Benchmark for Rh4Pb5 (Fmmm)

Volume. Calculations give 21.2 Å³/atom with DFT (r2SCAN). Measurements give 20.69 Å³/atom (diffraction).